## tetragonal ordered Ni<sub>3</sub>Ga<sub>0.5</sub>Al<sub>0.5</sub> in #123
PBE results
density of states within about 0.2 eV of the Fermi level: 0.779 states/eV per atom
spin polarisation near the Fermi level: -50.81 %
largest spin moment on one atom: 0.269 μB

## Zn2AsI in P-6m2, at 0.5 GPa
PET-MAD-S 1.6 (machine-learned potential) results
volume: 22.4 Å³/atom

## HfMoSe5 in I4mm, no. 107
AM05 results
calculated band gap: 0.00 eV

## tetragonal Al<sub>3</sub>Cu<sub>2</sub>Ni in #123
PBE results
remark: doubtful: it relaxed to a cell whose proportions differ from the given one's by over 8%
density of states within about 0.2 eV of the Fermi level: 0.225 states/eV per atom

## tetragonal Ba<sub>2</sub>FeNbO<sub>6</sub> in #123
PBEsol results
remark: not the ground state
energy of formation: -2.64 eV/atom

## Ga3AlP2As2 in Pm, +1.6% biaxial strain in the (001) plane, other dimensions held
GFN1-xTB (tight binding) results
energy relative to the unstrained cell: 5.329 meV/atom
mean in-plane stress, positive in tension: 2.272 GPa

## monoclinic Al<sub>2</sub>GaN<sub>3</sub> in #6
PBE results
calculated band gap: 2.99 eV
experimental value: Al2GaN3 (alloy, P63mc): band gap 4.87 eV (film, optical transmittance and reflectance)

## Ru3Ni in Pmmm, +1% biaxial strain in the (001) plane
PBEsol results
volume: 12.9 Å³/atom

## tetragonal FeNiPt<sub>2</sub> in #123
LDA results
volume: 12.8 Å³/atom

## Sc2MnIr5B2 in P4/mbm
PBE results
lattice constant a: 9.390 Å
lattice constant c: 3.082 Å
experimental value: a = 9.405, c = 3.043 Å (Ti3Co5B2 type, 298 K)

## trigonal AlNP<sub>2</sub>Sb<sub>2</sub> in #156
PBE results
density of states within about 0.2 eV of the Fermi level: 0.275 states/eV per atom
elastic constant C11: 93.00 GPa
elastic constant C12: 63.40 GPa
elastic constant C13: 9.42 GPa
elastic constant C33: 22.47 GPa
elastic constant C44: -8.63 GPa

## SnReS3Se in P3m1, [0001] axis strained uniaxially by +1.2%
PBE+D3(BJ) results
volume: 20.4 Å³/atom

## rhombohedral C<sub>2</sub>CuFeO<sub>6</sub> in #148, constrained to the MnFeC<sub>2</sub>O<sub>6</sub> lattice
PBE results
net moment: 0.50 μB/atom

## Ca4NiFe8O17 in P1
PBE+U results
volume: 12.0 Å³/atom

## orthorhombic HfO<sub>2</sub> in #61, (001)-plane biaxial strain: +2.4%
HSE06@PBE results
calculated smallest direct gap: 5.794 eV
experimental value: unstrained HfO2 (monoclinic, P21/c): smallest direct gap 5.61 eV (powder, 300 K, diffuse reflectance)

## zincblende HgS
r2SCAN results
longitudinal speed of sound in a polycrystal: 3.239 km/s
transverse speed of sound in a polycrystal: 1.397 km/s
elastic Debye temperature: 158.6 K
experimental value: HgS (cinnabar, P3121): longitudinal speed of sound 2.4 km/s, transverse speed of sound 1.27 km/s; HgS (phase not stated): Debye temperature 152 K (calorimetric, extrapolated to 0 K)